Simulation summary

## barium platinum iodide BaPtI₄ in I4/mcm
DFT-HSE06 results
theoretical energy band gap: 1.96 eV

## KClF₆ in R3̄
DFT-HSE06 results
theoretical energy band gap: 4.48 eV

## iron arsenide FeAs₃ in Im3̄
DFT-r2SCAN results
formation energy from the elements: -0.08 eV per atom

## MgAl2Se4 in R-3m
r2SCAN+rVV10 results
compression modulus: 37 GPa

## titanium manganese antimonide TiMnSb in P4/nmm
DFT-r2SCAN results
largest local moment: 3.53 μ_B
net magnetization: 0.00 T
abs(P(EF)): 0.00 %
magnetic energy difference ΔE = E_other − EFM (lowest-energy other order): -22 meV per magnetic atom

## cobalt chromium telluride CoCr₄Te₈ in P3̄m1
r2SCANh results
remark: the magnetic order is undecided
magnetization M: 0.87 μB per atom

## chromium iron beryllium germanide Cr₃Fe₃BeGe₂ in P6̄2m
DFT-r2SCAN results
theoretical energy band gap: 0.00 eV

## Cu2Be2GeO5 in P21/m
DFT-r2SCAN results
magnetization M: 0.00 μB per atom

## aluminum tungsten oxide Al₂WO₆ in P3̄1m
DFT-r2SCAN results
volume per atom: 9.3 Å³ per atom

## barium strontium zirconium oxide BaSrZrO₄ in C2/m
DFT-r2SCAN results
volume per atom: 16.2 Å³ per atom

## Pt2Si in I4/mmm
DFT-r2SCAN results
magnetization M: 0.00 μB per atom

## manganese boride Mn₅B₃ in I4/mcm
DFT-r2SCAN results
compression modulus: 192 GPa

## zirconium technetium oxide ZrTcO₄ in I4₁md
DFT-r2SCAN results
stabilisation energy of non-collinear magnetic order with respect to the lowest-energy collinear order: 0.0 meV per magnetic atom
energy gain of noncollinear order at fixed geometry: 0.0 meV per magnetic atom
E(lowest coplanar or collinear) − E(noncoplanar): 0.0 meV per magnetic atom
stabilization energy of the most stable spin configuration found, collinear or not, relative to the trial's own configuration: 0.0 meV per magnetic atom
net magnetisation per magnetic atom with non-collinear spins allowed: 0.00 μ_B
net magnetization after relaxing the spin orientations: 0.00 T

## manganese aluminum nitride MnAl₃N₄ in Cm
DFT-r2SCAN results
shear modulus G: 94 GPa
Young's modulus of elasticity: 244 GPa

## indium hafnium oxide In₂HfO₅ in P2₁/c
DFT-r2SCAN results
volume per atom: 12.9 Å³ per atom

## chromium phosphide Cr₂P in Pnnm
DFT-r2SCAN results
volume per atom: 13.3 Å³ per atom
experimental value: Cr2P (Imm2): volume = 12.10 Å³/atom (diffraction)

## dysprosium oxide Dy₂O₃ in R3̄c
DFT-r2SCAN results
D_calc: 8.55 g/cm3
experimental value: Dy2O3 (bcc, Ia-3): density = 8.15 g/cm³

## Sr2MnZrO6 in Fm-3m
PBEsol+DMFT at 600 K results
percentage of magnetic-ion-derived states at the poorer edge of the DMFT gap Eg, reported as 0 if Eg is zero or set by a wide band: 64 %
average long-lived magnetic moment of the Mn atoms from DMFT: 2.96 μ_B

## WFeBi₂ intermetallic in Cm
r2SCAN+rVV10 results
largest local moment: 3.14 μ_B
abs(P(EF)): 17 %

## nickel palladium oxide NiPd₂O₅ in Cc
r2SCAN+U results
magnetization M: 0.00 μB per atom

## Bi2TeO6 in Cmce, (131) surface
DFT-r2SCAN results
VBM depth below vacuum: 6.81 eV

## bismuth copper tin sulfide BiCu₃SnS₄ in P3
r2SCAN+rVV10 results
volume per atom: 21.0 Å³ per atom

## lanthanum iron ruthenium germanide LaFeRuGe₂ in I4̄m2, no spin
DFT-r2SCAN results
volume per atom: 18.1 Å³ per atom

## lanthanum iridium oxide La₂IrO₄ in C2/m
DFT-r2SCAN results
formation energy from the elements: -2.41 eV per atom